## face-centered cubic platinum
DFT (r2SCAN) results
density of states within about 0.2 eV of the Fermi energy: 1.700 states/eV per atom
mean Fermi speed: 4.473 10⁵ m/s

## SeMoO6 (P4/mmm), at 2.5 GPa
PW91 results
density of states within about 0.2 eV of the Fermi energy: 0.441 states/eV per atom

## trigonal MoReSe3Te (P3m1)
DFT (LDA) results
density of states within about 0.2 eV of the Fermi energy: 0.584 states/eV per atom
largest atomic spin magnetic moment: 0.000 μB

## orthorhombic WMo (Cmmm)
DFT (PBEsol) results
density of states within about 0.2 eV of the Fermi energy: 0.547 states/eV per atom
mean Fermi speed: 7.612 10⁵ m/s

## cubic TiNbCu4 (F-43m), under biaxial strain of +3% in the (001) plane
DFT (LDA) results
density of states within about 0.2 eV of the Fermi energy: 1.642 states/eV per atom
strain-induced change in total energy: 15.04 meV atom⁻¹
direction-averaged in-plane stress σip (positive for tension): 6.216 GPa

## tetragonal Ba2BiNbO6 (P4/mmm)
DFT (PBE) results
density of states within about 0.2 eV of the Fermi energy: 0.134 states/eV per atom

## tetragonal Ca2CuSbO4 (P4/mmm), at a pressure of 20 GPa
DFT (LDA) results
density of states within about 0.2 eV of the Fermi energy: 0.164 states/eV per atom

## hexagonal WPCl (P-6m2)
DFT (PBEsol) results
density of states within about 0.2 eV of the Fermi energy: 0.671 states/eV per atom

## orthorhombic ZrTaTi2Si4 (Pmmm)
MS2 results
density of states within about 0.2 eV of the Fermi energy: 0.519 states/eV per atom

## Nb2MoReSeS7, sheet, -1.5% biaxial strain in its plane
GFN1-xTB (tight binding) results
density of states within about 0.2 eV of the Fermi energy: 0.455 states/eV per atom
strain-induced change in total energy: 3.624 meV atom⁻¹
mean in-plane stress (σxx + σyy)/2 (negative in compression): -1.365 N/m

## tetragonal Th2Ag (I4/mcm), lattice parameters set to Th2Cu values
DFT (r2SCAN) results
density of states within about 0.2 eV of the Fermi energy: 0.991 states/eV per atom

## cubic Li2CuBi (Fm-3m), at a pressure of 4 GPa
DFT (LDA) results
density of states within about 0.2 eV of the Fermi energy: 0.310 states/eV per atom
mean Fermi speed: 7.680 10⁵ m/s

## δ-TaN (Fm-3m)
DFT (LDA) results
density of states within about 0.2 eV of the Fermi energy: 0.384 states/eV per atom
mean Fermi speed: 9.836 10⁵ m/s

## cubic SnPb3Ge4 (P-43m)
PBE+rVV10L results
density of states within about 0.2 eV of the Fermi energy: 0.159 states/eV per atom

## orthorhombic PtNiCu2Al4 (Pmmm)
DFT (LDA) results
density of states within about 0.2 eV of the Fermi energy: 0.239 states/eV per atom

## tetragonal MnO (manganese(II) oxide) (P4_2/mmc)
DFT (PBE) results
remark: not the ground state
density of states within about 0.2 eV of the Fermi energy: 0.513 states/eV per atom
mean Fermi speed: 2.913 10⁵ m/s
near-EF spin polarization: 16.85 %
largest atomic spin magnetic moment: 3.273 μB
lab value: MnO (rock-salt, Fm-3m): ordered moment 4.7 μB (for Mn)

## monoclinic TaPtTe4 (P2/m)
DFT (PBE) results
density of states within about 0.2 eV of the Fermi energy: 0.604 states/eV per atom

## L12 Pd3Au (Pm-3m)
revPBE results
density of states within about 0.2 eV of the Fermi energy: 1.232 states/eV per atom
mean Fermi speed: 2.977 10⁵ m/s

## trigonal Ag2PbGeO4 (P-3m1), at a pressure of 6 GPa
DFT (LDA) results
density of states within about 0.2 eV of the Fermi energy: 0.352 states/eV per atom

## tetragonal TaWCo6 (P4/mmm)
DFT (LDA) results
density of states within about 0.2 eV of the Fermi energy: 0.929 states/eV per atom
largest atomic spin magnetic moment: 0.000 μB

## rhombohedral WCu (R-3m)
DFT (PBEsol) results
density of states within about 0.2 eV of the Fermi energy: 0.610 states/eV per atom
mean Fermi speed: 5.837 10⁵ m/s

## VW2Si6 (C2/m)
DFT (PBEsol) results
density of states within about 0.2 eV of the Fermi energy: 0.307 states/eV per atom

## MgInGe (F-43m)
DFT (PBE) results
density of states within about 0.2 eV of the Fermi energy: 0.623 states/eV per atom
mean Fermi speed: 7.600 10⁵ m/s
second-order elastic constant C11: 41.77 GPa
second-order elastic constant C12: 37.89 GPa
second-order elastic constant C44: -12.12 GPa

## monoclinic Pt2Ir2SiGe3 (Pm), lattice parameters set to Pt2Ni2SiGe3 values
DFT (r2SCAN) results
density of states within about 0.2 eV of the Fermi energy: 0.128 states/eV per atom

## TaTiC2 (P4/mmm), +1.6% uniaxial strain along [100]
SCAN results
density of states within about 0.2 eV of the Fermi energy: 0.281 states/eV per atom
mean Fermi speed: 7.396 10⁵ m/s

## hexagonal YRuB (P-62m)
DFT (PBEsol) results
remark: doubtful
density of states within about 0.2 eV of the Fermi energy: 0.729 states/eV per atom

## tetragonal HgZnAl6 (P4/mmm), under biaxial strain of +2.4% in the (110) plane
DFT (PBEsol) results
density of states within about 0.2 eV of the Fermi energy: 0.375 states/eV per atom
direction-averaged in-plane stress σip (positive for tension): 1.501 GPa

## monoclinic W2PtSi3 (Cm), lattice parameters set to W2GeSi3 values
DFT (PBEsol) results
density of states within about 0.2 eV of the Fermi energy: 0.486 states/eV per atom

## tetragonal LaIrGe (I4_1md), lattice parameters set to LaAlGe values
DFT (r2SCAN) results
density of states within about 0.2 eV of the Fermi energy: 0.528 states/eV per atom
G_VRH: 24.07 GPa
modulus of elasticity (Hill average): 66.63 GPa
second-order elastic constant C11: 133.0 GPa
second-order elastic constant C12: 54.87 GPa
second-order elastic constant C13: 86.28 GPa

## fcc cobalt
RPBE results
density of states within about 0.2 eV of the Fermi energy: 1.209 states/eV per atom
mean Fermi speed: 3.664 10⁵ m/s
near-EF spin polarization: -74.72 %
G_VRH: 94.10 GPa
modulus of elasticity (Hill average): 242.9 GPa
second-order elastic constant C11: 267.6 GPa
lab value: Young's modulus 199.7 GPa (β (fcc), 298 K), C11 225 GPa (298 K); Co (ε, hcp, P63/mmc): shear modulus 77.3 GPa

## monoclinic CuZr (Cm), under biaxial strain of -3% in the (010) plane
DFT (r2SCAN) results
density of states within about 0.2 eV of the Fermi energy: 0.922 states/eV per atom

## SnGe (C2/m), +3% biaxial strain in the (010) plane
DFT (PBE) results
density of states within about 0.2 eV of the Fermi energy: 0.489 states/eV per atom
strain-induced change in total energy: 14.94 meV atom⁻¹
direction-averaged in-plane stress σip (positive for tension): 0.757 GPa